PBEsol run on RhGe2 in Fm-3m finished: density of states within about 0.2 eV of the Fermi level = 0.412 states/eV per atom, mean Fermi velocity = 7.473 10⁵ m/s, shear modulus (Hill average) = 18.56 GPa, Young's modulus (Hill average) = 53.33 GPa, elastic constant C11 = 162.0 GPa, elastic constant C12 = 130.0 GPa
DD-r2SCANH run on BaIn2O4 in R-3m finished: calculated band gap = 3.10 eV; vs measured: BaIn2O4 (monoclinic, P21/c): band gap = 2.8 eV (powder, diffuse reflectance)